Computed values

## RhRuNaP₂ in I4̄m2
r2SCAN+rVV10 results
formation energy: -0.7 eV per atom

## ZnS2 in Pa-3
r2SCAN meta-GGA results
electronic permittivity: 7.54
lowest optical vibration at Γ: 77 cm⁻¹
highest vibration at Γ, with the longitudinal shift: 502 cm⁻¹

## Sn₂SrS₃ in P3̄m1
HSE06 hybrid DFT results
calculated band gap: 1.0 eV

## Zn₂SiSb₂I₂(001) in P4̄m2
r2SCAN+D4 results
ionization potential: 5.3 eV

## IrB2 in C2/m, (11-1) surface
r2SCAN+rVV10 results
surface energy: 1.4 J/m²

## BaRaLi₂H₆ in P6₃/mmc
r2SCAN meta-GGA results
binding energy of a hydrogen-like acceptor: 48.65 meV
orbital radius of a hydrogen-like acceptor: 10.1 Å
static permittivity that screens a point charge: 14.4

## TaS₂Br₂ in P1̄
r2SCAN+rVV10 results
net magnetic moment: 0.0 μB per atom

## NiGeSb in Pca2₁
r2SCAN meta-GGA results
density: 7.76 g/cm³
energy above competing phases: 165 meV/atom
cohesive energy: 3.71 eV/atom
states at Fermi level: 0.36 per eV per atom

## KRhIn3 in Pm-3m
r2SCAN meta-GGA results
formation energy: -0.3 eV per atom

## Au₇Rb₃(010) in Cmmm
DFT (PBE) results
work function: 3.4 eV

## Sn₅Rh₆B₂ in P6̄2m, interstitial H atom
r2SCAN meta-GGA results
binding energy of one added H atom: -0.56 eV
volume that one added H atom takes up: 6.2 Å³
change of the cell's net moment with one H atom added: 0.00 μB

## Al₂Mg₂BaN₄ in Cm
HSE06 hybrid DFT results
calculated band gap: 3.3 eV

## CaBa₂B₆O₁₂(011̄5) in R3̄
r2SCAN+rVV10 results
ionization potential: 5.9 eV

## GaIrBa₂(101̄0) in P3̄m1
r2SCAN meta-GGA results
surface energy: 0.4 J/m²

## Bi₃Pb₅Te₁₀ in P3̄m1
r2SCAN meta-GGA results
density: 7.62 g/cm³
energy above competing phases: 35 meV/atom
cohesive energy: 2.78 eV/atom
states at Fermi level: 0.25 per eV per atom

## C15 Mg₂La in Fd3̄m
r2SCAN meta-GGA results
volume: 28 Å³ per atom
lab value: volume 28.27 Å³/atom (diffraction)

## L12 Pt3In in Pm-3m, (111) surface
DFT (PBE) results
surface energy: 1.2 J/m²

## Ga₄Cu₆S₉ in P1
DFT-LDA results
formation energy: -0.5 eV per atom

## Yb₂EuNa₂ in P3̄m1
r2SCAN+rVV10 results
volume: 37 Å³ per atom

## LaRhSb in Pnma
r2SCAN meta-GGA results
density: 8.56 g/cm³
energy above competing phases: -11 meV/atom
cohesive energy: 5.06 eV/atom
states at Fermi level: 0.76 per eV per atom

## MgPbI₄ in P3̄m1
r2SCAN+rVV10 results
net magnetic moment: 0.0 μB per atom

## Ag3PSe4 in Pmn21, interstitial H
the study of a defect (r2SCAN, against HSE06's band edges) results
defect's formation energy in mid-gap, under the growth that favours it: 1.56 eV

## CaV2O6 in C2/m
r2SCAN+rVV10 results
volume: 13 Å³ per atom

## magnesium-doped GaP (dopant concentration 2×10¹⁶/cm³, strain +0.6%)
effective-mass theory with HSE06 parameters and dopant level results
binding energy: 43.5 meV